Computed values

(ClF2)(BF4) (difluorochloronium tetrafluoroborate) (P21/c) by r2SCAN+rVV10 -> average volume per atom 12.9 Å³/atom [observed: volume = 13.72 Å³/atom (diffraction)]
Ba3CaPa2N6 (C2/m) by r2SCAN -> average volume per atom 18.3 Å³/atom
FeNi2Zn (I4/mmm) by r2SCAN -> average volume per atom 11.4 Å³/atom
Fe2Rh7Pt2 (P-1) by r2SCAN -> average volume per atom 13.8 Å³/atom
Co2VSn (Fm-3m) by r2SCAN -> average volume per atom 13.3 Å³/atom [observed: volume = 13.46 Å³/atom (diffraction)]
Sc2MnGa5 (I4/mmm) by r2SCAN -> average volume per atom 16.9 Å³/atom
SrLaAuTe3 (Pnma) by r2SCAN+rVV10 -> average volume per atom 31.3 Å³/atom
TiCoRhAl (F-43m) by r2SCAN -> average volume per atom 13.3 Å³/atom
AgGa2Al (P3m1) by r2SCAN -> average volume per atom 17.4 Å³/atom
Bi24B2O39 (P1) by r2SCAN -> average volume per atom 16.1 Å³/atom
SbCl2F5 (P-1) by r2SCAN+rVV10 -> average volume per atom 19.5 Å³/atom
Ti2MoGa3 (Cmmm) by r2SCAN -> average volume per atom 15.4 Å³/atom